Simulation summary

Q: What does GGA-PBEsol give for ScNbMnCo in P4mm (on the lattice of ScVMnCo) (remark: doubtful)?
A: The density of states within about 0.2 eV of the Fermi energy is 0.410 states/eV per atom.

Task: estimate the GGA-PBEsol result for HfW3Se8 in P1.
Answer: E_f -0.30 eV/atom

Task: estimate the PBE+D3(BJ) result for Bi2Sb2S3Te3 in Cm.
Answer: cell parameter a 19.49 Å, unit-cell parameter b 4.136 Å, c-axis length 7.142 Å, mass density 6.631 g/cm3, average nearest-neighbor distance 2.828 Å and angle between the a and c axes of the conventional cell 97.22 °

Q: What does GLLB-SC give for RbAgO in I4/mmm ((100)-plane biaxial strain: -0.5%)?
A: The average electron effective mass is 0.64 m0.

Task: estimate the GGA-PBE result for CaAl2Si2 in P-3m1 (+1% biaxial strain in the (0001) plane).
Answer: cell volume per atom 21.5 Å3/atom
As measured, unstrained CaAl2Si2 (P-3m1) has a volume of 21.11 Å³/atom (diffraction).

Task: estimate the GGA-PBEsol result for ZnGeN2 in R3m.
Answer: cell volume per atom 11.5 Å3/atom
When ZnGeN2 (Pna21) is measured, the volume is 11.40 Å³/atom (diffraction).

Q: What does DFT-LDA give for TiNiSi4 in Amm2?
A: The calculated bandgap is 0.00 eV.

Task: estimate the GGA-PBEsol result for TlAlSSe in R3m ((0001)-plane biaxial strain: +1.5%).
Answer: cell volume per atom 22.2 Å3/atom